Calculated properties

When the (110) facet of Li4Ba3As4 (space group Immm) is calculated with r2SCAN meta-GGA, the surface energy is 0.55 J/m2.
In the lab, Ni3Al (Pm-3m) shows a formation enthalpy of -37.5 kcal/mol, or -0.407 eV/atom (L1_2). We ran r2SCAN meta-GGA on gamma′-Ni3Al and found that its formation energy is -0.42 eV/atom.
When Li2Ni3Zn4 (space group P-3m1) is calculated with r2SCAN meta-GGA, the phonon-limited resistivity at 300 K is 10.8 μΩ cm.
When the (10-17) facet of CaGe(BO3)2 (space group R-3) is calculated with r2SCAN meta-GGA, the surface energy is 0.99 J/m2.
We ran r2SCAN meta-GGA on the (111) facet of LaNi2In2 (space group P4/nmm) (spin polarization neglected) and found that its surface energy is 1.02 J/m2.
We ran r2SCAN+rVV10 on the (100) facet of Li2MgGeTe4 (space group I-4) and found that its surface energy is 0.45 J/m2.
As measured, Nb (Im-3m) has a volume of 17.98 Å³/atom (diffraction). When Nb is calculated with r2SCAN meta-GGA, the volume is 18.0 Å³/atom.
We ran r2SCAN, quasi-harmonic to first order on Mg6Cu16Si7 (space group Fm-3m) and found that its mean linear thermal expansion at 300 K by r2SCAN is 15.7 10⁻⁶/K, its mean linear thermal expansion from 300 to 1000 K by r2SCAN is 16.7 10⁻⁶/K, its mean Grüneisen parameter at 300 K by r2SCAN is 1.97 and its thermal pressure coefficient at 300 K by r2SCAN is 5.60 MPa/K.